compound  space group  system  experimental value  method  remark  result
Zn$_3$MgO$_4$  P3m1  $\mathrm{Li_{i}}^{×}$, 32-site supercell  Mg0.25Zn0.75O (alloy, wurtzite, P63mc): band gap 3.8 eV (film, 300 K, optical absorption)  PBE+D3  -  calculated max. energy gap near E$_F$ 1.290 eV; calculated HOMO-LUMO gap 0.000 eV
W$_2$MoHf$_3$N$_6$  P$\bar{6}$2m  -  -  vdW-DF-C09  doubtful: it includes the strain energy of another functional's geometry  E$_{mix}$ (ref. HfWN$_2$ and HfMoN$_2$, both P$\bar{6}$m2) -1.692 meV per atom
SnZn$_2$Cd$_2$Ge$_3$O$_{12}$  R3  -  -  SCAN  doubtful: it includes the strain energy of another functional's geometry  E$_{mix}$ (ref. CdZnSn$_2$O$_6$ and CdZnGe$_2$O$_6$, both R3) 11.57 meV per atom
Cd$_6$SeS$_5$  P31m  -  -  DFT-PBEsol  -  directionally averaged hole effective mass (harmonic mean) 0.290 m0; polycrystalline shear modulus in the Voigt-Reuss-Hill approximation 16.90 GPa; Hill Young's modulus E$_H$ 46.31 GPa; ω$_{max}$(Γ) of the simulation cell 291.4 cm-1; E$_{mix}$ (ref. CdSe and CdS, both P63mc) 1.888 meV per atom; Poisson's ratio from the Hill-averaged bulk and shear moduli 0.370
PbCdMg$_2$F$_8$  I4/mmm  -  -  PET-MAD-S 1.6 (machine-learned potential)  doubtful: the cell and its end members may not have kept one structure  E$_{mix}$ (ref. MgCdF$_4$ and MgPbF$_4$, both P4/mmm) 18.72 meV per atom
rock-salt LiCl  Fm-3m  (110) surface, 14.6 Å film  -  PBE+D3(BJ)  doubtful: it includes the strain energy of another functional's geometry  specific surface energy 0.5 J m-2
AlScN$_2$  P4/mmm  -  -  DFT-HSE06  -  calculated direct band gap 1.832 eV
Be2Br3Cl  Cm  -  -  r²SCAN+D3(BJ)  -  ΔE$_f$ -1.4 eV/atom
ZrHf$_3$O$_8$  Amm2  $\mathrm{Va_{O}}^{×}$ (site 6 of 6), 24-atom simulation cell, with respect to the elemental phases  -  DFT-PBEsol  doubtful: it includes the strain energy of another functional's geometry  ΔE$_f$ 6.5 eV
alpha-quartz silicon(IV) oxide  -  $\mathrm{Ga_{Si}}$, 16.7% Ga-doped  -  LAK  -  M$_{tot}$ per cell 1 Bohr magnetons; largest local magnetic moment (spin contribution) 0.206 Bohr magnetons
TiTaC  P3m1  -  -  PET-OMat-S (machine-learned potential)  without LO-TO splitting  highest optical phonon frequency at Γ 614 cm-1
(100) LiAgS surface  Cmcm  t$_{film}$ = 4.5 Å  -  PET-MAD-S 1.6 (machine-learned potential)  -  specific surface energy 0.4 J m-2